Simulation summary

crystal & symmetry & case & experiment & method & remark & top optical phonon [cm⁻¹] \\
\hline
C2H2O4 & P21/c & at 3 GPa & - & r2SCAN+D3(BJ) & without LO-TO splitting & 2782 \\
Ca2YAuO6 & Fm-3m & - & - & optPBE-vdW & without LO-TO splitting & 788 \\
CdHOBr & P63mc & biaxially strained by +4.5% in the (0001) plane, cell otherwise fixed & - & GGA-PBEsol & without LO-TO splitting & 3563 \\
Mg4IrCu & I422 & - & - & BEEF-vdW & without LO-TO splitting & 289 \\
Mg2Hg4Se5S & Cm & (100) biaxial strain, ε = +0.75% & - & r2SCAN meta-GGA & without LO-TO splitting & 335 \\
ZrNbAl4 & F-43m & biaxially strained by +1% in the (001) plane, cell otherwise fixed & - & r2SCAN meta-GGA & without LO-TO splitting & 509 \\
Al6PAs5 & P-4m2 & pressurized to 3 GPa & - & r2SCAN meta-GGA & without LO-TO splitting & 457 \\
NaCl-type GaN & - & (110) biaxial strain, ε = +1.5% & unstrained GaN (F-43m): highest zone-centre phonon = 552 cm⁻¹ & HSE06 hybrid DFT & without LO-TO splitting & 245 \\
WFe3Si2 & P4/mmm & - & - & HSE12 & without LO-TO splitting & 475 \\
MgLaScCd & F-43m & uniaxial strain ∥ [100]: +2%, transverse dimensions constant & - & r2SCAN meta-GGA & without LO-TO splitting & 213 \\
La3Y3Zn3Mg2Al & Imm2 & - & - & MACE-MPA-0 (machine-learned potential) & without LO-TO splitting & 211 \\
Mg2Cd3S3Te2 & R3m & - & - & GGA-PBEsol & without LO-TO splitting & 362 \\
Mg3BN3 & P4/mmm & (001) biaxial strain, ε = +1.5% & - & vdW-DF-cx & without LO-TO splitting & 1712 \\
HfSn3O8 & C222 & - & - & GGA-PBEsol & without LO-TO splitting & 756 \\
In2Ga2N3Sb & R3m & - & - & PET-OMAD-S (machine-learned potential) & without LO-TO splitting & 600 \\
Ba2CdSbO6 & Fm-3m & - & - & GGA-PBEsol & without LO-TO splitting & 661 \\
GeSbTe3 & R3m & uniaxially strained by -2.4% along [1-100] & - & DFT-LDA & without LO-TO splitting & 188 \\
chalcopyrite AgInTe2 & - & pressurized to 0.5 GPa & AgInTe2 (I-42d) at ambient pressure: highest zone-centre phonon = 168 cm⁻¹ (far-infrared reflectivity) & HISS & without LO-TO splitting & 175 \\
Rh2ZnIn & P4/mmm & fixed Rh2ZnAl cell & - & BEEF-vdW & without LO-TO splitting & 253 \\
MoVIr2 & P4/mmm & - & - & GGA-PBEsol & without LO-TO splitting & 290 \\
MgNiTh2N4 & Pmm2 & +4.5% shear strain between [001] and [100] & - & PET-MAD-S 1.6 (machine-learned potential) & without LO-TO splitting & 603 \\
GeSi6C7 & I-4m2 & - & - & PET-OMAD-S (machine-learned potential) & without LO-TO splitting & 900 \\
ordered HfS1.5Te0.5 & P3m1 & - & - & rVV10 & without LO-TO splitting & 307 \\
LaNb2Ru3 & P4/mmm & (100) biaxial strain, ε = +1.6% & - & SevenNet-0 (machine-learned potential) & without LO-TO splitting & 196 \\
Fe2RuGa3 & P4/mmm & - & - & GGA-PBEsol & without LO-TO splitting & 254 \\
Zr2Cu3In2 & R-3m & - & - & SevenNet-l3i5 (machine-learned potential) & without LO-TO splitting & 185 \\
La4Hf & R-3m & at 2 GPa & - & r2SCAN meta-GGA & without LO-TO splitting & 104 \\
CsIrTe2 & P63/mmc & - & - & PET-MAD-S 1.6 (machine-learned potential) & without LO-TO splitting & 168 \\
ScGe2BiSe5 & P3m1 & - & - & r2SCAN+rVV10 & without LO-TO splitting & 280 \\
WMoSSe3 & P3m1 & - & - & r2SCAN+D3(BJ) & without LO-TO splitting & 440 \\
Cu3Te2 & R32 & - & - & PET-OMat-S (machine-learned potential) & without LO-TO splitting & 194 \\
Ga3Al2As2Sb3 & R3m & - & - & HSE06 hybrid DFT & without LO-TO splitting & 359 \\